Computed values

compound & space group & case & method & remark & result & measured \\
\hline
delta-Ni5Ga3 & - & uniaxial strain ∥ [100]: +3% & PET-OMat-S (machine-learned potential) & - & volume per atom 12.0 A^3/atom & unstrained Ni5Ga3 (Cmmm): volume = 11.92 Å³/atom (diffraction) \\
AgNa4Cl5 & Immm, no. 71 & -4.5% biaxial strain parallel to (001) & CHGNet 0.3.0 (machine-learned potential) & - & volume per atom 22.0 A^3/atom & - \\
La2SSe2 & P-6m2, no. 187 & -2.4% biaxial strain parallel to (10-10) & PET-MAD-S 1.6+D3(BJ) (machine-learned potential) & without LO-TO splitting & highest Γ-point phonon frequency 321 1/cm & - \\
B2 TiRh & Pm-3m & - & AM05 & - & volume per atom 14.5 A^3/atom & TiRh (P4/mmm): volume = 14.60 Å³/atom (diffraction) \\
rock salt SrO & - & - & PBEsol & - & computed energy gap 3.20 eV & band gap = 5.8 eV \\
In5AlN6 & P31m, no. 157 & - & PET-OMAD-S (machine-learned potential) & - & E_form -0.25 eV atom⁻¹ & - \\
8H-SiC & - & (0001) biaxial strain, ε∥ = +3%, ε⊥ = 0 & PBEsol & - & elastic strain energy 32.92 meV atom⁻¹; ⟨σ∥⟩ (tension positive) 15.92 GPa & - \\
rosiaite (PbSb2O6) & - & - & PBEsol & - & volume per atom 14.7 A^3/atom & volume = 14.54 Å³/atom (diffraction) \\
In2SeS & P-3m1, no. 164 & - & revPBE+D3(BJ) & - & volume per atom 27.7 A^3/atom & - \\
Li12Mn4SO11 & Amm2, no. 38 & (010) biaxial strain, ε∥ = +3%, ε⊥ = 0 & PBEsol & not the ground state & mean nearest-neighbour (NN) spacing 1.912 Å; shortest S–neighbor distance in the first coordination shell 2.240 Å; longest S bond length in the first coordination shell 2.253 Å & - \\
AgInClBr & Amm2, no. 38 & - & rev-vdW-DF2 & - & volume per atom 27.8 A^3/atom & - \\
CdZn4S5 & R3m, no. 160 & uniaxial strain ∥ [0001]: +0.75% & PBEsol & - & volume per atom 20.3 A^3/atom & - \\